Calculated properties

| Compound | Symmetry | Case | measured | Method | Remark | Result |
|---|---|---|---|---|---|---|
| CdZnCsBO3Cl2 | No. 146 | at p = 1.5 GPa | - | PBEsol | - | calculated lowest direct bandgap 3.740 eV |
| MoLiRbO4 | No. 159 | +1% biaxial strain parallel to (0001), zero out-of-plane strain | - | HSE06 | - | calculated band gap 6.20 eV |
| In2Sb2Se3Te3 | No. 10 | in the Bi2Sb2Se3Te3 lattice | - | optB88-vdW | - | density of states N(E) averaged over approximately EF ± 0.2 eV 0.338 states/eV per atom |
| Ni7W | No. 187 | - | - | HSE06 | - | average volume per atom 11.0 Å³ per atom |
| In3AlGe4O14 | No. 166 | - | - | LAK | - | conduction-band effective mass 0.26 m_e |
| PdAg2Se2 | No. 71 | - | - | r2SCAN | - | ρ 8.071 g/cm^3; ⟨dNN⟩ 2.680 Å; lattice constant a 3.567 Å; length of lattice vector b 7.160 Å; c-axis length 7.735 Å; average of the 17 shortest interatomic distances from the Ag site 3.407 Å |
| Ti3Se2Te4 | No. 164 | - | - | rVV10 | - | E_f -0.78 eV atom⁻¹ |
| BiNbO4 | P2/c | - | BiNbO4 (phase not stated): band gap 2.6 eV | WC | - | calculated band gap 2.18 eV |
| C6H5FN2 | P-1 | at 4 GPa | - | LDA | doubtful | conduction-band effective mass 4.70 m_e |
| CuAgSr2S2F2 | No. 115 | - | - | r2SCAN | - | average volume per atom 17.9 Å³ per atom |
| ZrK2F6 | No. 189 | - | - | PBEsol | without LO-TO splitting | maximum zone-center phonon frequency (no LO-TO splitting) 483 cm^-1 |
| Au2Ag3Pd5Mg2 | No. 8 | at p = 2.5 GPa | - | optB88-vdW | - | density of states N(E) averaged over approximately EF ± 0.4 eV 0.355 states/eV per atom |
| Cu2CeSi2 | No. 139 | - | volume 16.59 Å³/atom (198 K, diffraction) | PBEsol | - | average volume per atom 15.9 Å³ per atom |
| Ga3AlP2As2 | No. 8 | at p = 2 GPa | - | r2SCAN | - | average volume per atom 21.0 Å³ per atom |
| MoWO6 | No. 123 | at p = 5 GPa | - | PBEsol | - | calculated band gap 0.00 eV |
| TiS3 | No. 63 | - | TiS3 (P21/m): volume 18.12 Å³/atom (293 K, diffraction) | rev-vdW-DF2 | - | average volume per atom 18.6 Å³ per atom |
| Cu3K2CsC6 | No. 12 | - | - | PBEsol | - | E_f 0.38 eV atom⁻¹ |
| NiMnSeS3 | No. 8 | - | - | PBEsol+DMFT | - | maximum long-time d-shell magnetic moment in the paramagnetic phase 3.029 μ_B; max. instantaneous d moment 3.304 μ_B |
| Na2FeGeS4 | C2 | spins parallel | - | LDA | - | magnetic moment 0.50 Bohr magnetons per atom |
| cubic SnK2Cl6 | - | under uniaxial strain of -2.25% in the [110] direction | - | PBE0 | - | calculated band gap 4.42 eV |
| Ti2SiGeO8 | No. 119 | in the Zr2SiGeO8 lattice | - | PBEsol+U | - | reciprocal of the direction-averaged inverse hole effective mass 2.466 m_e |
| Mg3Cd4S2Se5 | No. 160 | - | - | HSE06 | - | E_f -0.95 eV atom⁻¹ |
| AlPtCoMn | No. 216 | biaxially strained by +1% in the (110) plane | - | SevenNet-l3i5 (machine-learned potential) | - | strain energy per atom 1.608 meV per atom; mean in-plane stress σ∥ (positive = tensile) 1.831 GPa |
| ZrSeS | No. 115 | under uniaxial strain of +1% in the [100] direction | - | r2SCAN | - | calculated lowest direct bandgap 0.357 eV |
| Ag3CuZn | No. 8 | - | - | PBEsol | - | density of states N(E) averaged over approximately EF ± 0.4 eV 0.273 states/eV per atom |
| La2AsN | No. 227 | - | - | MACE-MPA-0+D3(BJ) (machine-learned potential) | - | Voigt–Reuss–Hill shear modulus 37.86 GPa; E_VRH 97.72 GPa; maximum zone-centre phonon frequency ω_max of the modelled cell 262.2 cm^-1; ΔE vs. P4/mmm order -247.6 meV per atom; Poisson's ratio (Voigt–Reuss–Hill average) 0.290; longitudinal sound speed in the polycrystalline material 4.386 km/s |
| W4MgCaO10 | No. 38 | - | - | HSE06 | - | density of states N(E) averaged over approximately EF ± 0.4 eV 0.240 states/eV per atom |
| MgAuNb | No. 194 | - | - | PET-MAD-S 1.6 (machine-learned potential) | - | incompressibility 114 GPa |
| RuMnCl6 | No. 12 | - | - | r2SCAN+rVV10 | - | calculated band gap 0.00 eV |
| NiCo2RuGe2 | No. 156 | - | - | r2SCAN | doubtful | average volume per atom 12.1 Å³ per atom |
| PdBaS2 | No. 63 | biaxially strained by -2% in the (001) plane | - | HSE06 | - | calculated lowest direct bandgap 1.675 eV; strain energy per atom 7.586 meV per atom; mean in-plane stress σ∥ (positive = tensile) -2.325 GPa |
| SnSrO3 | No. 74 | biaxially strained by -1% in the (100) plane | unstrained SnSrO3 (Pnma): volume 13.07 Å³/atom (diffraction) | SevenNet-l3i5 (machine-learned potential) | - | average volume per atom 13.6 Å³ per atom |